DFT results

crystal & symmetry & case & functional & result & lab value \\
\hline
K3S2O & P3, trigonal & - & SevenNet-l3i5 (machine-learned potential) & Debye temperature ΘD from the average sound velocity 208.0 K & - \\
WSe2 & - & neutral Se vacancy in a sheet, 36-atom cell & WC & ionisation energy 5.31 eV & - \\
PdSn4 & Ccce, orthorhombic & - & PET-OMat-S (machine-learned potential) & volume per atom 24.9 Å³ per atom & volume 23.55 Å³/atom (diffraction) \\
molybdomenite (lead selenite) & - & two-dimensional (2D) nanosheet, thickness 1 layer & DFT-LDA & enthalpy of formation -0.88 eV atom⁻¹ & - \\
Cs2SnPbCl3Br3 & Pm, monoclinic & - & HSE06@PBE & calculated band gap 2.05 eV & - \\
Sn3S2Se4 & C2/m, monoclinic & - & PBE+D3(BJ) & a 13.57 angstrom; cell parameter along the b axis 3.781 angstrom; unit cell dimension c 8.866 angstrom; volumetric mass density 5.535 g/cm3; ⟨dNN⟩ 2.647 angstrom; β (conventional cell) 103.8 degrees & - \\
Zn2SeTe & P3m1 & I substituting for Se (site 2 of 3), 1 in 9 & DFT (PBE) & substitution energy E_sub 1.32 eV & - \\
HfZrSiGeO8 & I-4, tetragonal & - & DFT (PBEsol) & hole effective mass (harmonic mean over directions) 1.481 m0 & - \\
IrAuAg2 & Pmm2 & neutral Ir vacancy, 32-atom cell & DFT-LDA & density of electronic states g(E) within roughly 0.4 eV on either side of the Fermi level 0.662 states/eV per atom & - \\
InGaS2 & P-3m1 & - & HSE06@PBE & calculated minimum vertical band gap 1.709 eV & - \\
hexagonal cadmium selenide & - & (10-10)-oriented surface, 14.9 Å thick & DFT (PBE) & CBM depth below vacuum 4.58 eV & CdSe (hexagonal, P63mc): electron affinity 4.95 eV \\
Co2Si-type dinickel germanide & - & (010)-oriented surface, 7.6 Å thick & DFT (PBEsol) & surface energy γ 1.83 J/m² & - \\